First-principles data

HSE06 hybrid DFT run on BaSnTi2O6 (Pmm2) finished: computed direct gap Eg,dir = 2.338 eV
PBE0 run on AuScBr4 (C2/m) finished: computed direct gap Eg,dir = 2.616 eV
DFT (PBE) run on TaSbO5 (P2/m) finished: computed direct gap Eg,dir = 1.269 eV
mBJ run on GeSiO4 (P-421m), on the lattice of SnSiO4 finished: computed direct gap Eg,dir = 2.387 eV
HSE06@PBE run on KBiZr2O6 (Pmm2), under an applied pressure of 7.5 GPa finished: computed direct gap Eg,dir = 5.332 eV
DFT (PBE) run on ZrSiC2 (R3m) finished: computed direct gap Eg,dir = 1.027 eV
DFT-LDA run on PbHgS2 (R3m) finished: computed direct gap Eg,dir = 0.940 eV
HSE06@PBE run on BiSb3Pb4O14 (R-3m) finished: computed direct gap Eg,dir = 2.240 eV
HSE06+D3(BJ) run on GeSi2C3 (P3m1), in the SnSi2C3 lattice finished: computed direct gap Eg,dir = 4.033 eV
DFT (PBEsol) run on WZ AlAs finished: computed direct gap Eg,dir = 1.716 eV; vs experimental value: AlAs (zinc blende, F-43m): smallest direct gap = 3.03 eV (300 K)
DFT (PBE) run on ordered Cs0.5Li1.5S (P-3m1), -2% isotropic strain within the (0001) plane finished: computed direct gap Eg,dir = 2.905 eV
DFT (PBE) run on ordered Cd0.2Zn0.8Se (I-4m2) finished: computed direct gap Eg,dir = 0.926 eV; vs experimental value: Cd0.2Zn0.8Se (alloy, zincblende, F-43m): band gap = 2.37 eV (film, 300 K, spectroscopic ellipsometry)
HSE06@PBE run on ordered Sn0.5Ge0.5O (P4mm) finished: computed direct gap Eg,dir = 2.489 eV
PW91 run on In3GaN4 (P-43m) (remark: doubtful: the gap is so narrow that the bands may be crossed or inverted) finished: computed direct gap Eg,dir = 0.107 eV
PBE0@PBE run on Li2TaNbO6 (C2), +1% [001] uniaxial strain finished: computed direct gap Eg,dir = 6.604 eV
HSE06 hybrid DFT run on Ge2As2STe4 (R3m), -1% isotropic strain within the (0001) plane finished: computed direct gap Eg,dir = 0.656 eV
HSE06@PBE run on B1 SrO, [001] axis strained by +2%, remaining dimensions unchanged finished: computed direct gap Eg,dir = 5.063 eV; vs experimental value: SrO (Fm-3m): smallest direct gap = 5.79 eV (at X, at an unstated temperature, by optical measurements, on a single crystal)
HSE06@PBE run on WMoSe2Te2 (P-6m2), +2% uniaxial strain along [11-20] finished: computed direct gap Eg,dir = 1.219 eV
rVV10 run on ordered W0.5Mo0.5O3 (Pm) finished: computed direct gap Eg,dir = 2.381 eV
HSE06@PBE run on Mg3Zn3W2N8 (Pm), +3% biaxial strain in the (001) plane finished: computed direct gap Eg,dir = 4.379 eV
HSE06@PBE run on ordered In0.5Ga0.5S, sheet, -1.5% in-plane biaxial strain finished: computed direct gap Eg,dir = 3.336 eV
HSE06@PBE run on AlB2N3 (Cmcm) finished: computed direct gap Eg,dir = 4.113 eV
GW (G0W0 from PBE) run on zinc-blende ZnS, -2% [111] uniaxial strain finished: computed direct gap Eg,dir = 3.285 eV; vs experimental value: unstrained ZnS (sphalerite, F-43m): band gap = 3.6 eV
HSE06@PBE run on Mg2SnBr6, sheet, +3% in-plane biaxial strain finished: computed direct gap Eg,dir = 3.929 eV
HSE06 hybrid DFT run on Ge9Si (I-4m2), -1.2% biaxial strain in the (001) plane (remark: doubtful: the k-mesh, or the interpolation on it, may be too coarse) finished: computed direct gap Eg,dir = 1.126 eV
GW (G0W0 from PBE) run on 2H-PbI2 (P-3m1), +3% isotropic strain within the (0001) plane finished: computed direct gap Eg,dir = 3.029 eV; vs experimental value: unstrained PbI2 (hexagonal, P-3m1): band gap = 2.32 eV (298 K)
PBE+D3(BJ) run on MgGeN2 (P3m1), -1.5% biaxial strain in the (0001) plane finished: computed direct gap Eg,dir = 0.353 eV; vs experimental value: MgGeN2 (Pna21): band gap = 4.28 eV (film, optical transmittance)
DFT (PBE) run on GeSiN2O (P21) finished: computed direct gap Eg,dir = 3.641 eV
WC+SOC run on Li3As (Fm-3m) finished: computed direct gap Eg,dir = 2.203 eV
HSE06@PBE run on La2HfGeO7 (Cm), at 5 GPa finished: computed direct gap Eg,dir = 4.527 eV
HSE06@PBE run on HfZrGeSiO8 (P-1) finished: computed direct gap Eg,dir = 3.322 eV
DFT (PBEsol) run on MgZn3O4 (R3m) finished: computed direct gap Eg,dir = 0.994 eV; vs experimental value: MgZn3O4 (alloy, P63mc): band gap = 3.83 eV (film, optical absorption)